First-principles data

Al₃MnV₁₂ (Pmmm, orthorhombic)
functional: r²SCAN
unit-cell parameter a: 4.727 Å
unit-cell parameter b: 4.744 Å
c: 9.504 Å

PtIr₃ (P4/mmm, tetragonal), Fe_{Pt} center, substituted fraction x = 1/8
functional: PBEsol+DMFT
largest screened d-shell local moment in the paramagnetic phase: 2.424 μ_B
max. d-shell μ_inst: 2.738 μ_B

SnPb₃S₄ (Amm2, orthorhombic), neutral S_{Pb} center (site 1 of 2), 24-atom host supercell
functional: r²SCAN+rVV10
mean radial displacement of the defect's first coordination shell (positive outward): 0.059 Å
maximum host-atom displacement: 0.212 Å

IrUSi₃ (I4mm, tetragonal)
functional: HSE
computed energy band gap: 0.00 eV
experimental value: band gap 0 eV (a metal, no gap)

PtCoIr₂Sr₄ (Pm, monoclinic)
functional: r²SCAN
DOS within ~0.4 eV of E_F: 0.586 states/eV per atom
spin polarisation near the Fermi level: -30.18 %
largest single-site spin moment (m_max): 1.666 μ_B

Ni₂La₂O₅ (P4₂/m, tetragonal)
functional: TM
E_form: -2.39 eV/atom

MoTa₃ (I4/mmm, tetragonal), (100) slab, 4.6 Å thick film
functional: HSE
DOS within ~0.2 eV of E_F: 1.031 states/eV per atom

Cu₄Pt₂Co (Immm, orthorhombic), (100) slab, 6.7 Å thick film
functional: r²SCAN
DOS within ~0.2 eV of E_F: 0.441 states/eV per atom
spin polarisation near the Fermi level: -34.36 %
largest single-site spin moment (m_max): 2.252 μ_B

In₅Sr (Cmmm, orthorhombic), (100) slab, 9.4 Å thick film
functional: r²SCAN
DOS within ~0.2 eV of E_F: 0.538 states/eV per atom

InAu5Sb2 (P21/m), Cd substituting for In, 1 in 4
functional: HSE
substitutional energy: 0.12 eV

Ni₄RhNb (F-43m, cubic), Fe_{Rh} center, substituted fraction x = 1/4
functional: BEEF-vdW
DOS within ~0.4 eV of E_F: 1.186 states/eV per atom
spin polarisation near the Fermi level: -25.80 %
total spin magnetic moment of the cell: 6.827 μ_B
largest single-site spin moment (m_max): 2.922 μ_B

GeSiO4 (P-421m), (001) surface, 16.8 Å film
functional: revTPSS
ionization potential (IP): 6.28 eV

Sc5Au4In (P4/mmm), (101) surface, 13.2 Å film
functional: HSE
remark: doubtful: it includes the strain energy of another functional's geometry
surface energy: 1.43 J/m^2

Cu₂SrO₂ (I4₁/amd, tetragonal), Se_{O} center, substituted fraction x = 1/20
functional: TM
remark: doubtful: it includes the strain energy of another functional's geometry
substitutional energy: 2.60 eV

Hg₂Cd₃Se₂Te₃ (Cm, monoclinic)
functional: r²SCAN
remark: doubtful: the gap is so narrow that the bands may be inverted
hole effective mass m_h* harmonically averaged over directions: 0.159 m₀

HgO (C2/c), neutral O vacancy, 36-atom cell
functional: HISS+SOC
computed largest energy gap near the Fermi level: 3.019 eV
computed E_gap (HOMO-LUMO): 3.019 eV
experimental value: undoped HgO (Pnma): band gap 2.2 eV (at an unstated temperature)

BeSrAsH (P3m1, trigonal)
functional: r²SCAN+D3(BJ)
mean atomic volume: 16.0 Å³ per atom

Pd₃Fe₂Mn₂ (Imm2, orthorhombic)
functional: GGA-PBEsol
remark: doubtful
mean atomic volume: 12.7 Å³ per atom

Re₂SSe₂Te (P-1, triclinic), isolated sheet, 1-layer
functional: GW (G0W0@r²SCAN)
computed E_g^dir: 2.303 eV

Sc4Ir3Ni (I4/mmm), Co substituting for Ir (site 1 of 2), 1 in 12
functional: r²SCAN+rVV10
remark: doubtful: it includes the strain energy of another functional's geometry
substitutional energy: 1.87 eV

SnGe₁₂Si (R3m, rhombohedral), neutral v_{Ge} center (site 9 of 12), 42 atoms per supercell, pure elements as reference
functional: SG4
remark: doubtful: it includes the strain energy of another functional's geometry
formation energy: 2.41 eV

Pd5In (R32)
functional: rev-vdW-DF2
DOS within ~0.4 eV of E_F: 1.019 states/eV per atom

Pt₂SnHfSe₈ (C2/m, monoclinic), neutral v_{Se} center (site 1 of 4), 24-atom host supercell
functional: rVV10
DOS within ~0.4 eV of E_F: 0.351 states/eV per atom

Zn6SnO8 (Fm-3m)
functional: GGA-PBEsol
incompressibility: 152 GPa